Benchmark for SbSiTe3 (R-3)

Band gap. In the lab it is 0.6 eV (powder, optical absorption edge). Calculations give 1.02 eV with GW (G0W0@r²SCAN), 0.67 eV with LMBJ, 0.30 eV with vdW-DF3-opt2, 0.74 eV with r²SCAN+D3, 0.32 eV with LDA, 0.26 eV with rVV10, 1.06 eV with evGW0, 0.84 eV with r2SCAN, 0.93 eV with HSE06, 0.66 eV with HSE06 with spin-orbit coupling, 0.67 eV with SCAN, 0.84 eV with G0W0@r²SCAN, 0.34 eV with PBEsol and 0.51 eV with optPBE-vdW.

Lattice constant c. Measurements give 21.186 Å (single crystal, 293 K, single-crystal X-ray diffraction). Calculations give 21.63 Å with r²SCAN+D3(BJ) and 21.27 Å with rev-vdW-DF2.

Lattice thermal conductivity at 300 K. In the lab it is 1 W/(m K) (thermal conductivity, polycrystal, 310 K, less the electrons' part). Calculations give 2.72 W/(m K) with Boltzmann equation in PET-MAD, on a structure that the potential relaxed and DFT didn't, by the Boltzmann equation in a learned potential, 2 W/(m K) with r²SCAN+rVV10 and 2 W/(m K) with Boltzmann equation in r²SCAN+rVV10.

Lattice constant a. Measurements give 7.167 Å (single crystal, 293 K, single-crystal X-ray diffraction). Calculations give 7.199 Å with r²SCAN+D3(BJ) and 7.235 Å with rev-vdW-DF2.